Benchmark for BaHI (P4/nmm)

Lattice constant c. Calculations give 7.538 Å with PBEsol, 7.808 Å with r²SCAN and 7.395 Å with LDA. Experiment gives 7.867 Å (PbFCl type) and 7.851 Å (PbFCl type).

Volume. Calculations give 27.38 Å³/atom with PBEsol, 29.28 Å³/atom with r²SCAN, 27.23 Å³/atom with HSE06+D3, 27.58 Å³/atom with PET-OMAD-S (machine-learned potential), 28.76 Å³/atom with PBE+D3(BJ), 29.24 Å³/atom with HSE06, 28.22 Å³/atom with rev-vdW-DF2, 26.04 Å³/atom with PET-OMAD-S+D3(BJ) (machine-learned potential), 28.98 Å³/atom with PET-MAD-S 1.6 (machine-learned potential), 26.36 Å³/atom with LDA, 28.46 Å³/atom with r2SCAN+rVV10 and 29.54 Å³/atom with PBE. Experiment gives 30.56 Å³/atom (diffraction).

Density. Calculations give 5.02 g/cm³ with HSE06, 5.2 g/cm³ with rev-vdW-DF2, 4.97 g/cm³ with PBE, 5.16 g/cm³ with r2SCAN+rVV10, 5.569 g/cm³ with LDA, 5.36 g/cm³ with PBEsol, 5.39 g/cm³ with HSE06+D3 and 5.01 g/cm³ with r²SCAN. Measurements give 4.8 g/cm³ (PbClF type, 298 K).

Lattice constant a. Calculations give 4.738 Å with r²SCAN, 4.625 Å with LDA and 4.668 Å with PBEsol. Experiment gives 4.716 Å (diffraction) and 4.818 Å (PbFCl type).